formula	space group	system	theory	remark	ΔH_f [eV atom⁻¹]	experimental value
rhombohedral Au₆PdBa₂Si	R3̄m, #166	-	r²SCAN	-	-0.6	-
Si2GeO6	Ima2	-	GGA-PBEsol	-	-2.4	-
monoclinic TaInO₄	C2/m, #12	-	r2SCAN+D3(BJ)	-	-2.6	-
monoclinic NbHf₄S₁₀	C2/m, #12	isolated sheet, 1 layer	rVV10	-	-1.5	-
monoclinic ordered Mg₀.₅Cd₀.₅I₂	P2/m, #10	isolated sheet, 1 layer	SevenNet-0+D3(BJ) (machine-learned potential)	-	-1.1	-
trigonal GaBP₂	P3m1, #156	-	GGA-PBEsol	-	-0.2	-
Ga2AlAsTe3	Cm	-	DFT-LDA	doubtful: it includes the strain energy of another functional's geometry	-0.3	-
monoclinic Sn₂RbKSO₂	C2/m, #12	-	GGA-PBEsol	-	-1.2	-
triclinic Al₂Ni₄Si₅Ge	P1, #1	-	r²SCAN	-	-0.4	-
rhombohedral PdPt₂Ca₂Sr₂	R3m, #160	-	vdW-DF-C09	-	-0.7	-
hexagonal TiB₂	-	-	GGA-PBEsol	-	-1.1	formation enthalpy -323.9 kJ/mol
tetragonal WNbO₅	P4/nmm, #129	-	MS0	-	-2.4	-
Al2In3NAs3Sb	Cm	-	SCAN+rVV10	doubtful: it includes the strain energy of another functional's geometry	-0.3	-
cubic GaNiCoHf	F4̄3m, #216	-	r2SCAN+rVV10	doubtful: it includes the strain energy of another functional's geometry	-0.5	-
Ba3CaSn2Sb4	C2	-	r²SCAN	doubtful: it includes the strain energy of another functional's geometry	-0.9	-
trigonal CdAt₂	P3̄m1, #164	-	TPSS	doubtful: it includes the strain energy of another functional's geometry	-0.6	-